Simulation summary

When trigonal CdHgSSe (P3m1) is calculated with DFT (PBEsol), the cell volume per atom is 26.9 Å³ per atom.

When rhombohedral Lu$_3$AlO$_6$ (R$\bar{3}$) is calculated with SevenNet-l3i5 (machine-learned potential), the cell volume per atom is 12.5 Å³ per atom.

When WP2 (C2/m) is calculated with MACE-MPA-0 (machine-learned potential), the cell volume per atom is 14.9 Å³ per atom. In experiments on WP2 (C2/m), the volume is 14.60 Å³/atom (diffraction).

When beta-quartz GeO$_2$ is calculated with rigid-ion Morse (force field), the cell volume per atom is 17.1 Å³ per atom. Experiment gives GeO2 (P42/mnm) a volume of 9.22 Å³/atom (diffraction).